PBE+D3(BJ) gives a sheet of Sb2S3 (R-3m) (3 layers) an ionization potential (IP) of 5.5 eV.
DFT-HSE06 predicts that a (100)-oriented surface of tetragonal Y$_2$O$_2$Te (I4/mmm, No. 139) (film 7.8 angstroms in thickness) has an ionization potential (IP) of 3.3 eV.
DFT-PBEsol gives the (0001) surface of SnO2 (P3121) (6.3 Å film) an ionization potential (IP) of 7.8 eV. In the lab, SnO2 (rutile, P42/mnm) shows an ionisation energy of 8.5 eV.
DFT-r2SCAN gives a thin film exposing the (11$\bar{2}$0) face of GaAlN$_2$ (approximately 8 Å thick, with B on the outermost Ga sites) an ionization potential (IP) of 5.5 eV.